CoY3Te (space group No. 11) (+3% shear, axes [010] and [100]) was studied in HSE12s, where its calculated bandgap equals 0.00 eV.
Within DFT (PBEsol), PdCo5Fe (space group No. 160) ([11-20] axis strained uniaxially by -1.6%) is found to have a calculated bandgap of 0.00 eV.
Sn3HfS8 (space group No. 156) was studied in HSEsol, where its calculated bandgap equals 1.89 eV.
CsHI2 (space group I4/mcm) (-1.5% uniaxial strain along [100]) was studied in RS-DDH, where its calculated bandgap equals 5.91 eV.
ordered Si0.2Ge0.8 (space group No. 166) (at a pressure of 3 GPa) was studied in DFT (PBEsol), where its calculated bandgap equals 0.27 eV. Measurements on Si0.2Ge0.8 (diamond, random alloy, Fd-3m) at ambient pressure find a band gap of 0.85 eV (300 K).
Within WC, VNb2N3 (space group No. 155) is found to have a calculated bandgap of 0.00 eV.
Ag2HgGeSe4 (space group Pmn21) (+1% biaxial strain in the (001) plane) was studied in r2SCAN meta-GGA, where its calculated bandgap equals 0.00 eV.
Within r2SCAN meta-GGA, ordered Mg0.25Cd0.75Se (space group No. 12) ([100] axis strained uniaxially by +1%) is found to have a calculated bandgap of 0.29 eV.
Within DFT-LDA, C5H10N2S2 (space group No. 15) is found to have a calculated bandgap of 3.20 eV.
Within r2SCAN meta-GGA, Bi2In2Au5 (space group No. 164) (remark: doubtful: it relaxed to a cell whose proportions differ from the given one's by over 8%) is found to have a calculated bandgap of 0.00 eV.
TlCrF6 (space group R-3) (-0.75% biaxial strain in the (0001) plane) was studied in PBEsol+DMFT, where its calculated bandgap equals 2.91 eV.
Within HSEsol, ScSb2 (space group No. 129) is found to have a calculated bandgap of 0.00 eV.
Within HSE06 hybrid DFT, YLa7O12 (space group No. 6) ((001)-plane biaxial strain: -0.8%) is found to have a calculated bandgap of 3.70 eV.
Within HLE17, GaAl4NAs4 (space group Imm2) is found to have a calculated bandgap of 0.34 eV.
PdLa4O7 (space group No. 12) was studied in HSE06 hybrid DFT, where its calculated bandgap equals 2.22 eV.
RbNiO6I (space group P312) (at 6 GPa) was studied in PBEsol+DMFT, where its calculated bandgap equals 1.89 eV.